| Crystal | Symmetry | System | Method | Remark | Result | experimental value |
|---|---|---|---|---|---|---|
| tetragonal Tl2NaKCl8 | I-4 | -3% [100] uniaxial strain, lateral dimensions fixed | DFT-r2SCAN | - | calculated smallest direct gap 2.539 eV | - |
| rhombohedral Mo3NbZr2 | R-3m | - | DFT-HSE06 | - | elastic constant C33 288.9 GPa; elastic constant C44 57.76 GPa; Poisson's ratio (Hill average) 0.346; longitudinal speed of sound in a polycrystal 5.768 km/s; transverse speed of sound in a polycrystal 2.802 km/s; elastic Debye temperature 354.5 K | - |
| monoclinic C16H6F4N2O2 | P21/c | under 2 GPa | r2SCAN+D3(BJ)-ATM | doubtful | hole mass (harmonic mean over directions) 3.963 m_e | - |
| VMo5Sn2 | P-4m2 | - | DFT-PBEsol | - | volume 16.0 Å³/atom | - |
| orthorhombic Sn2CuAuPd4 | Pmmm | -4.5% biaxial strain parallel to (001), zero out-of-plane strain | DFT-r2SCAN | - | density of states within about 0.2 eV of the Fermi level 0.486 states/eV per atom; energy relative to the unstrained cell 79.64 meV/atom; mean in-plane stress, positive in tension -20.05 GPa | - |
| tetragonal CoCr4Ta5 | P4/mmm | - | PET-OMat-S (machine-learned potential) | without LO-TO splitting | top optical phonon 282 cm-1 | - |
| orthorhombic Pb3MgSe2Te2 | Cmm2 | - | DFT-PBEsol | doubtful | hole mass (harmonic mean over directions) 0.101 m_e | - |
| tetragonal Au4Zr | I4/m | under biaxial strain of +2% in the (001) plane | DFT-HSE06 | - | calculated band gap 0.00 eV | - |
| rhombohedral Tl2Cu3SeS | R3m | - | MACE-MPA-0 (machine-learned potential) | - | energy of formation -0.18 eV/atom | - |
| cubic PtCo2Nb | Fm-3m | - | WC | - | calculated band gap 0.00 eV | - |
| MgZnO2 | P3m1 | - | DFT-r2SCAN | doubtful: it includes the strain energy of another functional's geometry | energy of formation -2.30 eV/atom | - |
| tetragonal PdHf | P4/nmm | under biaxial strain of -1.5% in the (110) plane | DFT-HSE06 | - | density of states within about 0.2 eV of the Fermi level 0.519 states/eV per atom; mean Fermi velocity 3.363 10⁵ m/s; energy relative to the unstrained cell 6.836 meV/atom; mean in-plane stress, positive in tension -4.289 GPa | - |
| trigonal PbSrK2Si2O7 | P3 | in the K2SrPbGe2O7 lattice | DFT-HSE06 | - | calculated band gap 4.63 eV | - |
| C14H12F4Br2N2 | P21/c | - | HSE06+D3 | doubtful: two programs disagree under rVV10 | lattice constant c 13.38 Å; β of the conventional cell 104.2 ° | - |
| rhombohedral Al3In2P5 | R3m | +1.5% biaxial strain parallel to (10-10), zero out-of-plane strain | DFT-PBEsol | - | hole mass (harmonic mean over directions) 0.288 m_e; energy relative to the unstrained cell 5.607 meV/atom; mean in-plane stress, positive in tension 2.628 GPa | - |
| LTO NiLa2O4 | - | - | DFT-PBEsol | - | net moment 0.08 μB/atom | - |
| monoclinic C10H5F5Fe | P21/m | under 1 GPa | rVV10 | - | volume 9.8 Å³/atom | C10H5F5Fe (P21/m) at ambient pressure: volume = 10.81 Å³/atom (100 K, diffraction) |
| cubic neon (Ne) | Fm-3m | under 4.5 GPa | TM | doubtful | hole mass (harmonic mean over directions) 3.792 m_e | - |
| cubic GaFeMnV | F-43m | - | DFT-r2SCAN | doubtful | net moment 1.09 μB/atom | GaFeMnV (alloy, disordered L2_1-type Heusler, Fe/Mn mixed 50:50, Fm-3m): saturation moment per atom = 0.23 μB (5 K, isothermal magnetization) |
| AgZn5 | Cmmm | - | MACE-MPA-0 (machine-learned potential) | - | volume 15.2 Å³/atom | - |
| orthorhombic ScHSSe | Cmc21 | - | HSE06+D3(BJ) | - | calculated band gap 1.92 eV | - |
| tetragonal Pd2PtAl5 | I4/mmm | - | EAM (force field) | without LO-TO splitting | top optical phonon 300 cm-1 | - |
| HMnOI | Pmc21 | -1% biaxial strain in the (010) plane | DFT-HSE06 | - | calculated band gap 2.27 eV | - |
| orthorhombic NiFe2 | Immm | under biaxial strain of +2% in the (010) plane | DFT-r2SCAN | doubtful: it relaxed to a cell whose proportions differ from the given one's by over 8% | net moment 2.17 μB/atom | - |
| tetragonal Al4NiCoRu2 | I-4m2 | - | SevenNet-0 (machine-learned potential) | - | shear modulus (Hill average) 44.27 GPa; Young's modulus (Hill average) 122.5 GPa; highest zone-centre vibration of the computed cell 349.9 cm⁻¹; energy relative to the P4/mmm order with 100% unlike pairs -1.057 meV/atom; Poisson's ratio (Hill average) 0.383; longitudinal speed of sound in a polycrystal 5.812 km/s | - |
| trigonal LiCsGeF6 | P312 | - | PBEsol+D3 | - | calculated band gap 5.87 eV | - |
| tetragonal Mn4HfSc5 | P4/mmm | - | DFT-PBEsol | - | volume 17.1 Å³/atom | - |
| tetragonal CoPt4CrP | P4/mmm | - | vdW-DF2 | - | net moment 0.57 μB/atom | - |
| monoclinic HfFeNaTe4 | Cm | - | DFT-r2SCAN | doubtful | volume 28.7 Å³/atom | - |
| orthorhombic MnCa2O3 | Immm | +2.4% strain applied along the [010] axis | PET-OMat-S (machine-learned potential) | - | energy relative to the unstrained cell 3.433 meV/atom; uniaxial stress, positive in tension 3.384 GPa | - |
| SrMg3PbN4 | Cm | -1.5% uniaxial strain along [001] | DFT (LDA) | - | calculated smallest direct gap 0.417 eV | - |
| orthorhombic Sn6Mn5 | Immm | in the Mn5Ga6 lattice | DFT-PBEsol | - | net moment 0.44 μB/atom | - |